r2SCAN meta-GGA gives orthorhombic Ta3Mo (space group No. 63) an electron-phonon coupling constant λ of 0.654 and an electrons' mean free path at 300 K of 4.640 nm. SevenNet-l3i5 (machine-learned potential) gives hexagonal lead(II) telluride (space group No. 194) (-1.6% uniaxial strain along [11-20]) a volume of 35.3 Å³ per atom. Experiment gives unstrained PbTe (Fm-3m) a volume of 33.36 Å³/atom (120 K, diffraction). r2SCAN meta-GGA gives monoclinic LaLuNb2O8 (space group No. 8) a static dielectric constant of 52.7. r2SCAN meta-GGA predicts that Nb10SnPb (space group C2/m) (-0.75% uniaxial strain along [100]) has a lattice constant a of 9.231 Å, a lattice constant b of 6.998 Å, a lattice constant c of 7.301 Å, a density of 9.313 g/cm³, a mean distance to the nearest neighbour of 2.850 Å and a shortest distance from Nb to its first shell of neighbours of 2.841 Å. rVV10 gives orthorhombic ordered Sn0.5Ge2.5C (space group No. 35) a volume of 19.6 Å³ per atom. DFT (PBEsol) predicts that tetragonal BaAl2AuZn (space group No. 107) has a bulk modulus of 63 GPa. r2SCAN+D3(BJ) gives hexagonal titanium diselenide (space group No. 186) (+0.8% biaxial strain in the (0001) plane) a lattice constant a of 3.560 Å, a lattice constant c of 12.27 Å, a density of 5.073 g/cm³, a mean distance to the nearest neighbour of 2.551 Å, a shortest distance from Se to its first shell of neighbours of 2.549 Å and a longest distance from Se to its first shell of neighbours of 2.555 Å. In experiments on unstrained TiSe2 (hexagonal, P-3m1), the density is 5.26 g/cm³. HSE06 hybrid DFT gives rhombohedral ordered In0.25Al0.75As0.5Sb0.5 (space group No. 160) a formation energy of -0.37 eV per atom.